Computed values

At the hybrid DFT (HSE06) level, the Sr-Zn compound Sr4Zn (I4/mmm) (biaxially strained by +1.2% in the (100) plane) shows a volume of 46.8 Å³ per atom.
According to DFT (r2SCAN), the Ca-Y-Li-In compound CaYLi2In2 (P-3m1) has a volume of 25.3 Å³ per atom.
At the rev-vdW-DF2 level, In5Ga3Te4Se4 (P3m1) (under 4 GPa) shows a volume of 27.7 Å³ per atom.
According to Stillinger-Weber (force field), Cd6S5Te (R3) (under uniaxial strain of +0.5% in the [1-100] direction) has a volume of 26.3 Å³ per atom.
According to PET-OMat-S+D3(BJ) (machine-learned potential), CdAuF5 (P-1) (-0.75% biaxial strain in the (001) plane) has a volume of 16.4 Å³ per atom.
According to DFT (PBEsol), the Ru-Ir-Ni-Al compound RuIrNi3Al5 (P4mm) (biaxially strained by +2% in the (001) plane) has a volume of 12.6 Å³ per atom.
At the DFT (PBEsol) level, the Fe-Pt-Pd-Ni compound Fe4PtPdNi2 (Cmmm) shows a volume of 12.1 Å³ per atom.
At the PET-OMat-S (machine-learned potential) level, the Co-Pt-Ni compound Co6PtNi (C2/m) (under uniaxial strain of +2.4% in the [100] direction) shows a volume of 11.6 Å³ per atom.
According to PET-OMat-S (machine-learned potential), M-carbon (C) (C2/m) has a volume of 6.0 Å³ per atom. In the lab, C (Fd-3m) shows a volume of 5.67 Å³/atom (diffraction).
At the DFT (r2SCAN) level, Cs6GaBAs4 (C2) shows a volume of 42.7 Å³ per atom.
At the rev-vdW-DF2 level, ZrSe2O6 (P-3m1) shows a volume of 16.1 Å³ per atom.
According to hybrid DFT (HSE06), CsRbK2Pt2Te4 (C2) has a volume of 35.4 Å³ per atom.
According to DFT (PBEsol), zirconium titanium palladium silicide (ZrTiPd2Si2) (R3m) has a volume of 17.3 Å³ per atom.
According to AM05, the Co-Sn compound CoSn4 (P4/nbm) has a volume of 21.5 Å³ per atom.
According to DFT (r2SCAN), ordered Rh5Sn0.5Ge2.5 (Pm) (biaxially strained by +1.5% in the (001) plane) has a volume of 14.6 Å³ per atom.
At the DFT (r2SCAN) level, the Nb-W-Mo compound NbW2Mo8 (C2/m) shows a volume of 15.9 Å³ per atom.
At the vdW-DF2 level, 3R-WS2 shows a volume of 20.1 Å³ per atom. In the lab, it shows a volume of 17.74 Å³/atom (diffraction).
According to DFT (r2SCAN), the Sc-Ta-Ga compound ScTa2Ga4 (I4/mmm) has a volume of 17.1 Å³ per atom.
At the GAM level, Pb3Sn2SSe4 (R3m) (biaxially strained by -1.5% in the (0001) plane) shows a volume of 30.4 Å³ per atom.
According to rSCAN, iron palladium manganese nitride (FePdMn2N) (P4/mmm) (remark: doubtful) has a volume of 12.4 Å³ per atom.
At the DFT (PBEsol) level, BaAg2SiTe3Se (Cmm2) shows a volume of 29.4 Å³ per atom.
At the DFT (PBEsol) level, the V-Au-Zn compound V2Au3Zn (P4/mmm) shows a volume of 15.2 Å³ per atom.
At the DFT (PBEsol) level, ytterbium nickel arsenide (YbNi2As2) (I4/mmm) (biaxially strained by +2% in the (100) plane) shows a volume of 15.9 Å³ per atom.
At the PET-OMAD-S+D3(BJ) (machine-learned potential) level, In3Al2B3P8 (P222) shows a volume of 17.8 Å³ per atom.